Computed values

compound; space group; system; method; remark; theoretical band gap [eV]; experiment
Rb3OI; Pm-3m; -; DFT-PBEsol; -; 0.54; -
I1 La1 O4 Sb2; P4/mmm; -; r2SCANh; -; 1.31; -
Mg1 Pb2 Sn1 Te4; P2/m; -; TM; doubtful: the gap is so narrow that the bands may be crossed or inverted; 0.09; -
CuV2O6 (copper(II) metavanadate); P-1; -0.5% uniaxial strain along [001]; PBEsol+DMFT; -; 2.17; -
Au3 Ni1; I4/mmm; -; WC; -; 0.00; -
Lu2 Ni3 Ru1; R-3m; -; r2SCAN-L; -; 0.00; -
ordered Hf0.5Ti0.5Al; P4/mmm; +3% shear strain between [001] and [110]; WC+SOC; -; 0.00; -
Hg1 Na2 Se4 Si1; I-42m; -; HISS; -; 2.01; -
ordered Ba0.25Sr0.5Ca0.25Se0.25S0.75; Pm; -; SG4; -; 2.10; -
SrMoF6; R-3; -; DFT-PBEsol; -; 0.00; -
Al1 In1 Se3 Sr1 Te1; Aem2; -; HISS; -; 2.46; -
ordered GeS0.5Te1.5; Cm; -; optB86b-vdW; -; 0.00; -
CaZn3Al; I4mm; on the lattice of SrZn3Al; hybrid DFT (HSE06); -; 0.00; -
CaMnS2O8; C2/m; -; optB88-vdW; -; 2.12; -
Be4 O1 S3; P-43m; on the lattice of Be4Se3O; LDA (VWN); -; 2.39; -
La3 Sb4 Sc4 Y1; I4mm; +5.4% shear strain between [001] and [100]; HISS; -; 0.00; -
ordered Zr0.75Ti0.25Se0.5Te1.5; P2/m; +1% biaxial strain in the (001) plane; optB88-vdW; -; 0.00; -
LiO (dilithium peroxide); P-6m2; +4.5% shear strain between [0001] and [11-20]; DFT-PBEsol; -; 1.66; unstrained LiO (P63/mmc): optical gap 3.0 eV (powder, 295 K, UV/Vis diffuse reflectance)
O8 Pb1 Zr3; I-42m; -; hybrid DFT (HSE06); -; 3.60; -
NaSrTeI; R3m; on the lattice of NaCaTeI; hybrid DFT (HSE06); -; 3.22; -
Ca6 Se5; C2/m; -; hybrid DFT (HSE06); -; 0.93; -
Cd3 Co2 Ni1; P4/mmm; on the lattice of NiCo2Al3; hybrid DFT (HSE06); -; 0.00; -
Br1 Cs2 Hg1; Cmcm; -; hybrid DFT (HSE06); -; 0.00; -
TiCo2Ge; I4/mmm; -; r2SCAN+rVV10; -; 0.00; -
Au1 Cs1 Mg1 Se2; P2/c; -; r2SCAN+D3(BJ)+SOC; -; 2.31; -
Au2 Mg1 Mo1; P4/mmm; -; HISS; -; 0.00; -
AgAlS2; P3m1; -1.6% biaxial strain in the (11-20) plane; hybrid DFT (HSE06); -; 2.80; unstrained AgAlS2 (I-42d): band gap 3.13 eV (single crystal, room-temperature gap)
ordered Cs0.8Li0.2I; R-3m; -; DFT (LDA); -; 3.28; -
Ti3GaN; Pm-3m; -; LAK; -; 0.00; -
AlGa3O6; Cm; -; DD-r2SCANH; -; 5.93; Al0.5Ga1.5O3 (alloy, monoclinic beta, C2/m): band gap 5.15 eV (film, XPS energy loss onset)
Ag1 La2 Sn1; Fm-3m; -; r2SCAN-L; -; 0.00; -
Br5 Cs2 I1 Th1; Cm; -; hybrid DFT (HSE06); -; 4.84; -